[SOGGA11] keatite (SiO2) [P43212]: computed band gap = 6.5 eV [measured: SiO2 (phase not stated): band gap = 8.95 eV]
[HSE06 hybrid DFT] CdCrF6 [R-3], in the CdMoF6 lattice: computed band gap = 3.2 eV
[PBEsol+SOC] Fe3Ni5 [P4/mmm]: net magnetization = 1.3 μB per atom
[TASK] FePO [P2_1/c]: density of states within about 0.4 eV of the Fermi energy = 0.285 states/eV per atom, electron spin polarization in an energy window around E_F = -93.17 %, highest spin magnetic moment among all atomic sites = 1.268 μB
[HSE06 hybrid DFT] HfMn2Zn3 [P4/mmm], on the lattice of HfTi2Zn3: Hill-averaged Poisson ratio = 0.307
[HSE06 hybrid DFT] BaMnAl6 [P4/mmm] (remark: doubtful: it relaxed to a cell whose proportions differ from the given one's by over 8%): lowest optical phonon frequency at Γ (imaginary shown as negative) = -73.06 cm-1
[PET-MAD-S 1.6 (machine-learned potential)] MgSnH6 [P312]: Voigt–Reuss–Hill shear modulus = 26.08 GPa, Hill Young's modulus E_H = 61.59 GPa, elastic stiffness constant C11 = 59.82 GPa, elastic stiffness constant C12 = 19.04 GPa, elastic stiffness constant C13 = 14.63 GPa, elastic stiffness constant C33 = 73.63 GPa
[optB88-vdW] α-germanium(II) sulfide, [100]–[010] shear strain: +5.4%: computed direct gap E_g,dir = 1.021 eV [measured: unstrained GeS (Pnma): smallest direct gap = 1.59 eV (single crystal, 295 K, photoreflectance)]